Calculated properties

trigonal ordered Mg0.5Zn0.5O (space group P3m1), +1% biaxial strain in the (0001) plane; HSE06@PBE; computed smallest direct gap 3.292 eV [experiment: Mg0.5Zn0.5O (alloy, P63mc): band gap = 4.5 eV (film)]